| Crystal | Space group | System | Theory | Remark | Result | experimental value |
|---|---|---|---|---|---|---|
| orthorhombic KGeNO (100) surface | Pca21 | 14.4 Å slab | GGA-PBEsol | - | ionization energy 4.84 eV | - |
| orthorhombic ScMnAlS4 | Imma | neutral Sc vacancy, 28-atom simulation cell | SCAN+rVV10 | - | theoretical widest gap near the Fermi level 0.330 eV; theoretical gap between filled and empty levels 0.000 eV | - |
| CaInB2O6 | R-3 | Si substituting for In, 1 in 4 | GGA-PBEsol | - | substitution energy -4.28 eV | - |
| AuBi2F12 | P-1 | sheet, 1 layer | optB88-vdW | - | theoretical band gap 0.00 eV | - |
| BaSr4SnS6 | C2/m | - | PET-MAD-S 1.6 (machine-learned potential) | - | bulk modulus 51 GPa | - |
| tetragonal FePt2Ni | P4/mmm | Ge at the Fe position, 1 of 8 replaced | HSE03 | - | density of states within about 0.4 eV of the Fermi level 0.299 states/eV per atom; spin polarisation near the Fermi level -31.26 %; net spin moment of the cell 38.77 μB; largest spin moment on one atom 3.716 μB | - |
| tetragonal Ta3Ti3In2 | I4mm | - | HSE | - | formation energy 0.03 eV per atom | - |
| orthorhombic Cu2HgGeTe2S2 | Pmn21 | - | PET-OMAD-S+D3(BJ) (machine-learned potential) | - | transverse speed of sound in a polycrystal 1.756 km/s; elastic Debye temperature 207.7 K | - |
| orthorhombic LaAuS2 (001) surface | Pmma | 5.8 Å slab | r²SCAN | - | electron affinity 3.02 eV | - |
| tetragonal YSc4Ir5 | P4/mmm | - | r2SCAN+rVV10 | - | formation energy -1.05 eV per atom | - |
| hexagonal Mg6CoSn2 | P-62m | Cu at the Mg position (13-fold site), 1 of 18 replaced | r²SCAN | - | substitution energy 0.75 eV | - |
| monoclinic Cs2Cu6S2TeSe | Cm | - | r²SCAN | - | formation energy -0.53 eV per atom | - |
| MnTe2S6 | C2/m | - | HSEsol | - | largest spin moment on one atom 3.410 μB | - |
| CoNi4 | I4/m | (110) surface, 11.6 Å film | r²SCAN | - | work function 4.35 eV | - |
| Ag3In2GaSe6 | C2 | neutral In-on-Ag antisite (site 1 of 4), 24-atom cell, from the pure elements | SCAN+rVV10 | doubtful: it includes the strain energy of another functional's geometry | formation energy 0.57 eV | - |
| hexagonal CsNiI3 | P63/mmc | - | PET-OMat-S+D3(BJ) (machine-learned potential) | not the ground state | volume 36.1 Å³ per atom | volume = 36.41 Å³/atom (100 K, diffraction) |
| monoclinic InAl2N3 (010) surface | Cc | 9.7 Å slab | LDA | - | ionization energy 5.49 eV | - |
| orthorhombic Ti2VSi3 (010) surface | Amm2 | 5.6 Å slab | HSE | - | density of states within about 0.2 eV of the Fermi level 0.393 states/eV per atom | - |
| rhombohedral Ta4Nb3 (0001) surface | R-3m | 13.2 Å slab | PET-OMAD-S (machine-learned potential) | - | surface energy 2.65 J/m² | - |
| orthorhombic MoCo2 | Cmcm | - | HSE | - | theoretical band gap 0.00 eV | - |
| tetragonal Pb3Sn2SeTe4 (110) surface | I4/mmm | 12.6 Å slab | HISS | doubtful: it includes the strain energy of another functional's geometry | surface energy 0.13 J/m² | - |
| monoclinic Lu2NbVO8 | C2 | - | GGA-PBEsol | - | theoretical band gap 2.61 eV | - |
| tetragonal MnCo4Ga5 (110) surface | P4/mmm | 4.0 Å slab | LDA | - | work function 4.75 eV | - |
| trigonal ZrNb2WN4 | P3m1 | - | PET-OMAD-S (machine-learned potential) | - | volume 10.6 Å³ per atom | - |
| monoclinic BiSb5Se9 | Cm | - | HSE06+D3 | - | energy of mixing from Bi2Se3 and Sb2Se3 in the R-3m structure -0.730 meV/atom | - |
| FeCo2Ge2 | Pmma | Rh substituting for Co (11-fold site), 1 in 12 | GGA-PBEsol | doubtful: it relaxed to a cell whose proportions differ from the given one's by over 8% | substitution energy 0.02 eV | - |
| LaAt3 | - | Se at the At position (2-fold site) in a sheet, 1 of 24 replaced | GGA-PBEsol | - | theoretical widest gap near the Fermi level 1.599 eV; theoretical gap between filled and empty levels 0.000 eV | - |
| orthorhombic Ca2NbNi3As4 | C222 | La at the Ca position, 1 of 6 replaced | GGA-PBEsol | - | density of states within about 0.4 eV of the Fermi level 0.502 states/eV per atom | - |
| monoclinic BiSbSe2Cl2 | Pm | - | r2SCAN+D3(BJ) | - | bulk modulus 20 GPa | - |
| orthorhombic Zn3S2Te | Imm2 | - | r2SCAN+SOC | - | formation energy -0.81 eV per atom | - |
| monoclinic Ba2Sr3Ca4 (100) surface | C2/m | 8.3 Å slab | HISS+SOC | - | theoretical band gap 0.00 eV | - |
| CoCuAl2 | Cmme | - | EAM (force field) | doubtful: it relaxed to a cell whose proportions differ from the given one's by over 8% | volume 14.2 Å³ per atom | - |